| Compound | Space group | System | Theory | Remark | Result | measured |
|---|---|---|---|---|---|---|
| HfRu2NiSi4 | Pm, no. 6 | - | DFT-PBEsol | - | formation energy from the elements -0.52 eV/atom | - |
| ZrNbF6 | Fm-3m, no. 225 | +3% biaxial strain in (001), no Poisson relaxation | PW91 | - | DOS near E_F (about ±0.2 eV) 1.116 states/eV per atom | - |
| HfTi2TaSi4 | Pmmm, no. 47 | 8 GPa | DFT (r2SCAN) | - | lattice parameter along the a axis 3.596 Å; b lattice parameter 4.393 Å; c-axis length 7.477 Å; mass per unit volume 7.978 g/cc; mean nearest-neighbour distance 2.568 Å; shortest Si–neighbor distance in the first coordination shell 2.536 Å | - |
| Mg14CuCoO16 | P4/mmm | - | DFT (LDA) | doubtful | atomic volume 8.9 A^3/atom | - |
| FeAsS | P21/c | -1% biaxial strain in the (100) plane | DFT-PBEsol | - | energy relative to the unstrained structure 4.127 meV atom⁻¹; mean in-plane stress (negative in compression) -4.582 GPa | - |
| rhombohedral KNbO3 | - | biaxially strained by -0.8% in the (0001) plane | PET-OMAD-S (machine-learned potential) | without LO-TO splitting | highest Γ-point phonon frequency 561 cm^-1 | unstrained KNbO3 (R3m): highest zone-centre phonon 600 cm⁻¹ (A1(TO) frequency) |
| Nb2InC MAX phase | - | biaxially strained by +0.75% in the (11-20) plane | CHGNet 0.3.0 (machine-learned potential) | - | atomic volume 16.3 A^3/atom | - |
| PdNiSi2 | Pmn21 | - | DFT-PBEsol | doubtful | DOS near E_F (about ±0.2 eV) 0.240 states/eV per atom | - |
| BaLiAgGeSe4 | I-4, no. 82 | +2% [001] uniaxial strain | DFT-PBEsol | - | atomic volume 25.6 A^3/atom | - |
| RbKZn2F6 | P4/mmm, no. 123 | - | HSE06@PBE | - | calculated energy band gap 6.32 eV | - |
| LiCuS | P6_3/mmc, no. 194 | biaxially strained by +2% in the (0001) plane | DFT (r2SCAN) | - | atomic volume 15.1 A^3/atom | - |
| Zn5SSe2Te2 | R3m, no. 160 | - | PBE+D3(BJ) | - | electron effective mass m* 0.08 mₑ | - |
| antiperovskite Mn3PdN | Pm-3m, no. 221 | collinear AFM, moments changing sign from one (111) plane to the next | DFT-PBE | doubtful | atomic volume 11.9 A^3/atom | Mn3PdN (Pm-3m): volume 12.60 Å³/atom (diffraction) |
| NaRhGe3 | I4mm | - | DFT-PBEsol | - | mass per unit volume 5.981 g/cc; mean nearest-neighbour distance 2.578 Å; lattice parameter along the a axis 4.304 Å; c-axis length 10.30 Å; mean distance d_avg of the 17 nearest atoms from the Na site 3.343 Å | - |
| Pt | Fm-3m | - | vdW-DF-cx | - | DOS near E_F (about ±0.2 eV) 1.828 states/eV per atom; ⟨v_F⟩ 4.261 10⁵ m/s; G_VRH 56.00 GPa; E_Hill 157.4 GPa; C11 323.0 GPa; C12 255.2 GPa | shear modulus 64 GPa (approximate, sample dependent), Young's modulus 170 GPa (polycrystal, wire), C11 346.7 GPa (cubic, single crystal), C12 251 GPa (fcc) |
| wurtzite ZnS | - | - | PBE0@PBE | - | calculated E_g (direct) 4.210 eV | band gap 3.91 eV (2H, 2 K, gap at Gamma) |
| Pb7SeTe6 | C2/m | +1.6% biaxial strain in the (001) plane | GFN1-xTB (tight binding) | - | atomic volume 29.8 A^3/atom | - |
| ordered Cd0.25Mg0.75O | Cm, no. 8 | - | WC | - | calculated E_g (direct) 1.756 eV | - |
| pyrochlore Y2Mn2O7 | - | collinear AFM, moments changing sign from one (001) plane to the next | PBEsol+U | - | magnetic moment 0.00 μB/atom | Y2Mn2O7 (Fd-3m): saturation moment per atom 0.4818 μB (powder, 5 K, magnetization versus field) |
| Sr2ZrNbO6 | P4/mmm, no. 123 | - | DFT (r2SCAN) | doubtful: it includes the strain energy of another functional's geometry | formation energy from the elements -3.35 eV/atom | - |
| D022 TaAl3 | I4/mmm, no. 139 | - | PBEsol+SOC | - | DOS near E_F (about ±0.2 eV) 0.153 states/eV per atom; ⟨v_F⟩ 3.302 10⁵ m/s | - |
| KNa2SbI6 | P4/m, no. 83 | - | PET-MAD-S 1.6 (machine-learned potential) | doubtful: the cell is unstable against strain in DFT | C11 16.29 GPa; C12 12.89 GPa; C13 4.27 GPa; C33 45.33 GPa; C44 -14.48 GPa | - |
| TiCoCuAl | P4mm | - | PET-OMAD-S (machine-learned potential) | - | atomic volume 12.6 A^3/atom | - |
| Hg2F | P-3m1, no. 164 | in the Ag2F lattice | DFT-PBEsol | - | calculated energy band gap 0.00 eV | - |
| Mn3FePd3Ni | Imm2 | +1.5% uniaxial strain along [100] | DFT (r2SCAN) | not the ground state | DOS near E_F (about ±0.2 eV) 0.493 states/eV per atom; spin polarization P close to the Fermi level -45.96 %; highest spin moment of any atom 3.959 Bohr magnetons | - |
| Bi4Sb2Te9 | - | two-dimensional structure, biaxial in-plane strain ε = +1% | PBE+D3 | doubtful | IP 5.21 eV | - |
| Ta3Mo | P2/m | on the lattice of W3Mo | rev-vdW-DF2 | - | DOS near E_F (about ±0.2 eV) 0.955 states/eV per atom | - |
| TiWSi4 | Amm2, no. 38 | - | DFT (r2SCAN) | - | formation energy from the elements -0.17 eV/atom | - |
| Pb2ZrSnO6 | Amm2, no. 38 | 9 GPa | DFT-PBEsol | - | atomic volume 13.3 A^3/atom | - |
| rhombohedral BaTiO3 | R3m | +3% biaxial strain in the (0001) plane | DFT-PBE | - | atomic volume 14.3 A^3/atom | unstrained BaTiO3 (R3m): volume 12.84 Å³/atom (diffraction) |
| rutile IrO2 | - | - | DFT-PBEsol | - | bulk modulus 301 GPa | - |
| ordered MoSe0.5Te1.5 | - | two-dimensional structure, uniaxial strain of +1% in the sheet plane, transverse to the shortest primitive vector | DFT-PBEsol | - | lattice parameter along the a axis 3.421 Å; b lattice parameter 5.990 Å; mean nearest-neighbour distance 2.613 Å; vertical height h between the lowest and highest atoms 3.665 Å; shortest Se–neighbor distance in the first coordination shell 2.528 Å; distance from Se to its farthest first-shell neighbor 2.531 Å | - |